| Formula | Symmetry | Case | Method | Result | experimental value |
|---|---|---|---|---|---|
| K3CrS4 | Fmm2 | - | DFT-PBE | highest magnetic moment on any atom 0.94 μB; μ_0M 0.05 T; magnitude of the spin polarisation of the Fermi-level density of states 100 %; E(lowest non-FM order) − E(FM) 5 meV per magnetic atom | - |
| Rb2O (rubidium(I) oxide) | P-6, hexagonal | - | DD-r2SCANH with spin-orbit coupling | energy by which the lowest direct gap exceeds the band gap with the DD-r2SCANH functional 0.02 eV | - |
| half-Heusler HfPtSn | - | - | r2SCAN+rVV10 | formation energy -1.1 eV/atom | - |
| Heusler Co2NbAl | Fm-3m | - | DFT-PBE | net magnetic moment μ 0.5 Bohr magnetons per atom | saturation moment per atom = 0.338 μB (L2_1) |
| K3TaTe4 | Cmc21, orthorhombic | - | DFT-PBE | mass density 4.09 g/cm³; formation energy ΔE_cp relative to the most competing phases -52 meV per atom; atomization energy per atom 3.34 eV/atom | - |
| GeSi2O6 | I-42d, tetragonal | - | an optimally tuned hybrid (PBE-based, with a spin-orbit correction) | computed lowest direct band gap minus fundamental band gap from the optimally tuned hybrid 0.00 eV | - |
| Y2MnS4 | Cmc21, orthorhombic | - | r2SCAN+rVV10 | mass density 4.02 g/cm³; formation energy ΔE_cp relative to the most competing phases 25 meV per atom; atomization energy per atom 5.52 eV/atom | density = 3.94 g/cm³ (MnY2S4 type) |
| LaOI (lanthanum oxide iodide) | P4/nmm, tetragonal | - | HSE06+D3 | computed min. direct gap 4.41 eV; computed band gap including spin-orbit coupling 4.05 eV; mass density 6.33 g/cm³; formation energy ΔE_cp relative to the most competing phases -182 meV per atom | band gap = 4.82 eV (powder, diffuse reflectance) |
| WMnB2 | Pmc21, orthorhombic | - | DFT-PBE | formation energy -0.4 eV/atom | - |
| BaMn2O3 | Immm | - | PBEsol+DMFT at 600 K | magnetic-ion character at the poorer band edge in DMFT, set to 0 if gapless or if a wide band determines the gap 0.0 % | - |
| Li4Cd5Se4S3 | I-4m2 | no spin | DFT (r2SCAN) | formation energy -1.0 eV/atom | - |
| CaMn2TiO6 | R3, rhombohedral | - | DFT-PBE | mass density 4.41 g/cm³; formation energy ΔE_cp relative to the most competing phases 50 meV per atom; atomization energy per atom 5.73 eV/atom | - |
| GdThN2 | I41/amd, tetragonal | - | DFT (r2SCAN) | formation energy -1.8 eV/atom | - |
| LaNiGa | Pnma | - | DFT (r2SCAN) | mass density 7.56 g/cm³; formation energy ΔE_cp relative to the most competing phases 41 meV per atom; atomization energy per atom 4.38 eV/atom; density of states at the Fermi level 0.62 per eV per atom | - |
| Co2Pt | Immm, orthorhombic | - | DFT (r2SCAN) | atomic volume 13 Å³ per atom | - |
| Lu2SnTe4 | Pnma, orthorhombic | - | r2SCAN+rVV10 | atomic volume 32 Å³ per atom | - |